Computed values

γ-silicon nitride (Fd-3m), +3% isotropic strain within the (111) plane by revTPSS => median optical transition energy 9.573 eV, E_strained − E_unstrained 35.54 meV per atom, average in-plane stress (tensile positive) 21.59 GPa
PbCd3S4 (Pm-3m) by PBEsol => K0 74 GPa
ZnAuNi2 (I4/mmm), -0.75% isotropic strain within the (001) plane by r2SCAN => lattice parameter a 3.808 Å, length of lattice vector c 7.081 Å, theoretical density 12.28 g/cm³, average nearest-neighbor distance 2.600 Å, shortest Zn–neighbor distance in the first coordination shell 2.600 Å, maximum first-shell Zn–neighbour separation r_max 2.693 Å
RuLuBa2O6 (P4/mmm) by r2SCAN => theoretical density 7.428 g/cm³, average nearest-neighbor distance 2.202 Å, lattice parameter a 4.180 Å, length of lattice vector c 8.275 Å, average Ba-site bond length (12 nearest neighbors) 2.947 Å
Mo2Ga2C (P63/mmc) by optPBE-vdW => DOS near EF (about ±0.2 eV) 0.439 states/eV per atom
Cu3Ag2Co2 (R3m) by EAM (force field) => minimum optical phonon frequency ω_min at the Γ point (imaginary modes negative) 38.27 cm^-1
SnTiBa2O6 (P4/mmm), P4/mmm chemical order, 33% hetero-pairs by r²SCAN0 => computed band gap 4.43 eV
NbZrSe4 (P2/m), uniaxial strain ε = +3% along [001] by HSE06 => computed band gap 0.00 eV
ZrScGa4 (P6/mmm) by r2SCAN => DOS near EF (about ±0.2 eV) 0.266 states/eV per atom
TlRbLi2Te2 (P4mm), on the lattice of CsRbLi2Te2 by PBEsol => average nearest-neighbor distance 3.047 Å, average Tl-site bond length (14 nearest neighbors) 3.849 Å
SnSi6C3Ge4 (Cm), uniaxial strain ε = +0.75% along [100] by r2SCAN => DOS near EF (about ±0.4 eV) 0.162 states/eV per atom
ordered CdTe0.75S0.25 (Pm-3m) by PBEsol => DOS near EF (about ±0.2 eV) 0.445 states/eV per atom
gahnite (zinc aluminate), sheared by +3% between the [001] and [110] axes by MGGAC => hole conductivity effective mass (directional harmonic mean) 0.957 m_e
PtAg (Pm-3m) by HSE06 => computed band gap 0.00 eV
Cu4LiCo7 (Pmm2) by TM => net magnetic moment μ 0.92 μ_B/atom
ZnTe (P42/mnm), +4.5% shear strain between [110] and [001] by r²SCAN+D3(BJ) => median optical transition energy 4.788 eV, E_strained − E_unstrained 3.762 meV per atom, shear component of the stress tensor 0.891 GPa
Co6MoNb (P4/mmm) by MACE-MPA-0 (machine-learned potential) => minimum optical phonon frequency ω_min at the Γ point (imaginary modes negative) 105.9 cm^-1
GaHg2NaS4 (I-42m), +0.75% isotropic strain within the (001) plane by HSE06 => lattice parameter a 6.128 Å, length of lattice vector c 10.50 Å, theoretical density 5.238 g/cm³, average nearest-neighbor distance 2.412 Å, shortest Na–neighbor distance in the first coordination shell 2.735 Å, maximum first-shell Na–neighbour separation r_max 2.735 Å
CrRb3H6 (Fm-3m) by N12 (remark: without LO-TO splitting) => maximum zone-center phonon frequency (no LO-TO splitting) 1612 cm^-1
InCuAgY (F-43m) by vdW-DF3-opt1 => DOS near EF (about ±0.2 eV) 0.353 states/eV per atom, mean carrier speed at the Fermi energy 7.046 10⁵ m/s, G_Hill 30.85 GPa, Young's modulus (Voigt–Reuss–Hill average) 83.33 GPa, elastic stiffness c11 119.2 GPa, elastic stiffness c12 79.64 GPa
AgVZr2 (P4/mmm) by MACE-MPA-0 (machine-learned potential) => K0 89 GPa
rorisite (CaFCl) (P4/nmm), -2.4% biaxial strain in the (001) plane by DD-r²SCANH => computed lowest direct bandgap 9.364 eV
Co6Hf7 (R-3m) by HSE06 => computed band gap 0.00 eV
CdPbTe2 (P3m1) by PET-MAD-S 1.6 (machine-learned potential) => elastic stiffness c11 40.88 GPa, elastic stiffness c12 22.02 GPa, elastic stiffness c13 21.16 GPa, elastic stiffness c33 46.29 GPa, elastic stiffness c44 -8.28 GPa
YSiTe3 (P-31m) by HSE06+D3 => mean atomic volume 33.7 Å³ per atom
WHfS3Se (R3m) by r2SCAN => computed band gap 0.00 eV
Zn2Mg2HgSTe4 (P1) by B1WC => computed lowest direct bandgap 1.884 eV
Sr3V2O8 (R-3m), -0.75% uniaxial strain along [1-100] by PBEsol => E_strained − E_unstrained 0.248 meV per atom, uniaxial stress (+ tensile, − compressive) -0.691 GPa
AlNiPdHf (P-6m2) by HSE06 => DOS near EF (about ±0.2 eV) 0.440 states/eV per atom
MoNbTe4 (Amm2), uniaxial strain ε = +1.6% along [100] by r²SCAN+rVV10 => computed band gap 0.00 eV
CoMn2Ge (P4/mmm), (001) in-plane biaxial strain of +3%, no out-of-plane cell relaxation by PBEsol+SOC => net magnetic moment μ 1.37 μ_B/atom [experiment: unstrained CoMn2Ge (F-43m): saturation moment per atom 0.7475 μB (polycrystal, 5 K, SQUID)]
Au8In2Bi (P-1), -0.8% biaxial strain in the (100) plane by PBEsol => DOS near EF (about ±0.4 eV) 0.315 states/eV per atom, E_strained − E_unstrained 0.788 meV per atom, average in-plane stress (tensile positive) -0.758 GPa